Simulation summary

At the hybrid DFT (HSE06) level, HfTi2Al4 (space group I4/mmm) shows a DOS within ~0.2 eV of E_F of 0.504 states/eV per atom.
At the BEEF-vdW level, the (001) facet of VNbO4 (space group I41/a, no. 88) (thickness t = 5.1 Å) shows a largest atomic spin magnetic moment of 1.717 μ_B.
At the PBEsol+SOC level, MnCuO2 (space group I4122, no. 98) shows a magnetization M of 0.87 μB/atom.
At the HSE06+D3(BJ) level, a neutral S vacancy (site 2 of 3) in Mo2S3Se (space group Pmc21) (24-atom cell) shows a computed maximum gap around the Fermi energy of 0.646 eV and a computed highest occupied to lowest unoccupied eigenvalue gap of 0.646 eV. Experiment gives Mo2S3Se (alloy, P63/mmc) an optical gap of 1.79 eV (1 layer, photoluminescence).
At the AK13 level, SnSiS3 (space group R3c, no. 161) shows a hole conductivity effective mass (directional harmonic mean) of 0.577 m0.
According to r²SCAN+D3(BJ), a sulfur-for-selenium substitution (SSe) (site 5 of 6) in ordered WSe1.5Te0.5 (space group P1, no. 1) (sublattice concentration 1/12) has a cell length a of 3.347 Å, a b-axis length of 5.787 Å, a unit cell dimension c of 13.82 Å, a mean dopant-site bond length (CN = 3) of 2.415 Å and a relative change in volume per atom of -0.809 %.
According to optB88-vdW, Y2Pt4NiGa3 (space group C222, no. 21) has a DOS within ~0.4 eV of E_F of 0.552 states/eV per atom.
At the r²SCAN+rVV10 level, TaWCr4 (space group F-43m, no. 216) shows a DOS within ~0.4 eV of E_F of 1.157 states/eV per atom.
At the SCAN level, a bromine-for-tellurium substitution (BrTe) (site 1 of 2) in Sc4SnSbTe2 (space group P2/m, no. 10) (25% Br substitution) shows a DOS within ~0.4 eV of E_F of 0.452 states/eV per atom.
According to DFT (r2SCAN), VIrCoAl (space group F-43m, no. 216) (remark: doubtful: it includes the strain energy of another functional's geometry) has a ΔE_f of -0.66 eV/atom.
At the hybrid DFT (HSE06) level, Au substituting for Rh in CrFe4Rh (space group F-43m) (1 in 4) shows a DOS within ~0.4 eV of E_F of 0.418 states/eV per atom, a spin polarization near the Fermi level of -28.47 % and a largest atomic spin magnetic moment of 3.709 μ_B.
At the MACE-MPA-0 (machine-learned potential) level, Te substituting for Se in AgCu8Se6 (space group R-3) (1 in 12) (remark: doubtful: the cells may differ in a second way, such as a distortion that only some of them made, so their differences needn't come from the stated change) shows a substitution energy of 0.04 eV.
At the hybrid DFT (HSE06) level, Ba2Sr3Ga5Sn (space group P-6m2) shows a DOS within ~0.4 eV of E_F of 0.263 states/eV per atom.
At the DFT (PBEsol) level, a film with its surfaces parallel to the (101) planes of Sr2Ag (around 10 angstroms thick, outermost strontium swapped out for barium) shows a computed energy gap of 0.00 eV.
At the r²SCAN+SOC level, La3ZnAl3Si2 (space group P-62m) (remark: doubtful: it includes the strain energy of another functional's geometry) shows a ΔE_f of -0.58 eV/atom.
According to optPBE-vdW, neutral titanium on the gallium site (TiGa) in Ti5InGa2 (space group I4/mcm, no. 140) (32-atom supercell, elemental reference states) (remark: doubtful: it includes the strain energy of another functional's geometry) has an energy of formation of 1.14 eV.
At the SevenNet-0 (machine-learned potential) level, a neutral native yttrium interstitial (Y_i) in K2YBiS4 (space group P2/m, no. 10) (32-atom supercell, elemental reference states) shows an energy of formation of -1.22 eV.
According to hybrid DFT (HSE06), a neutral O interstitial in Ti2In2N (space group R-3m) (35-atom cell, from the pure elements) (remark: doubtful: it includes the strain energy of another functional's geometry) has an energy of formation of -2.52 eV.
At the TASK level, a beryllium-for-cobalt substitution (BeCo) in C15 TiCo2 (space group Fd-3m, no. 227) (sublattice concentration 1/16) shows a DOS within ~0.4 eV of E_F of 1.231 states/eV per atom.
At the DFT-LDA level, the (110) facet of Ti3FeN (space group Cmcm, no. 63) (thickness t = 8.6 Å) (remark: doubtful: it includes the strain energy of another functional's geometry) shows a surface energy per unit area of 2.62 J m⁻².
According to DFT (PBEsol), Fe3Si (space group Fm-3m) has a DOS within ~0.4 eV of E_F of 0.930 states/eV per atom, a spin polarization near the Fermi level of 20.70 % and a largest atomic spin magnetic moment of 2.482 μ_B. As measured, it has an ordered moment of 2.23 μB (DO3, for Fe, D site, 8 nearest Fe neighbours, neutron diffraction).
According to DFT (r2SCAN), a neutral tungsten vacancy defect (VW) in Co2WSi3 (space group P-4m2, no. 115) (24-atom supercell, elemental reference states) has an energy of formation of 2.23 eV.
According to DFT (PBEsol), the (101) surface of Ti4MoIr5 (space group P4/mmm) (8.5 Å film) has an electron work function of 4.07 eV.
At the DFT (r2SCAN) level, a zinc-for-indium substitution (ZnIn) in Au5InGe (space group P4/mmm, no. 123) (sublattice concentration 1/4) shows a cell length a of 4.359 Å, a unit cell dimension c of 6.842 Å, a mean dopant-site bond length (CN = 12) of 2.902 Å and a relative change in volume per atom of -1.232 %.